First-principles data

(001)-oriented theta-Al2O3 surface, 10.9 Å film
functional: DFT (PBEsol)
surface energy per unit area: 1.68 J m-2
experimental value: Al2O3 (phase not stated): mean surface energy 0.905 J/m² (polycrystal)

thortveitite-type Cd2As2O7 [No. 12]
functional: PBE0@PBE
calculated band gap: 3.95 eV

rhombohedral Cs2O [No. 166]
functional: DFT-LDA
remark: doubtful: it relaxed to a cell whose proportions differ from the given one's by over 8%
volume per atom: 29.6 Å3/atom
experimental value: volume 33.10 Å³/atom (diffraction)

rhombohedral MnGa4 [No. 166], tin dopant on a gallium site, 1 in 24
functional: DFT (PBEsol)
a: 7.841 Å
c-axis length: 4.850 Å
mean distance between the dopant and its 2 nearest neighbours: 2.489 Å
change in average atomic volume: 1.485 %

(110)-oriented L21 Co2CrSi surface, 6.0 Å film
functional: BLYP
workfunction: 4.10 eV

orthorhombic SnO [No. 31], sheet, 3 layers
functional: rVV10
calculated band gap: 1.68 eV
experimental value: SnO (P4/nmm): optical gap 4.2 eV (nanostructure, 1 layer, electron energy-loss onset)

rhombohedral AlInSc2O6 [No. 146]
functional: SevenNet-l3i5 (machine-learned potential)
bulk elastic modulus: 171 GPa

MgB2 [Cmmm]
functional: DFT (PBE)
near-Fermi-level density of states (DOS, window half-width ≈ 0.4 eV): 0.227 states/eV per atom
intraband plasma frequency ω_p (isotropic average): 7.010 eV
product of resistivity and electron mean free path, averaged over directions: 9.176 10⁻¹⁶ Ω m²
experimental value: MgB2 (P6/mmm): plasma energy 6.3 eV (in the basal plane, 295 K, ellipsometry and reflectivity)

Th2SbN2 [I4/mmm], In substituting for Sb, under -2% of biaxial strain in the (001) plane, 1 in 5
functional: r2SCAN+SOC
near-Fermi-level density of states (DOS, window half-width ≈ 0.4 eV): 0.286 states/eV per atom

cubic CsKTeCl6 [No. 216]
functional: DFT (PBE)
one-third of the trace of the high-frequency dielectric tensor: 3.098

tetragonal PbTiO3, neutral titanium vacancy, 30-atom cell
functional: PBE0
calculated maximum gap around the Fermi energy: 1.926 eV
calculated HOMO-LUMO energy gap ΔE_HL: 1.285 eV

(001)-oriented monoclinic Sc2AlN3 surface [No. 12], 17.7 Å film
functional: DFT (PBE)
E_vac − E_VBM: 3.57 eV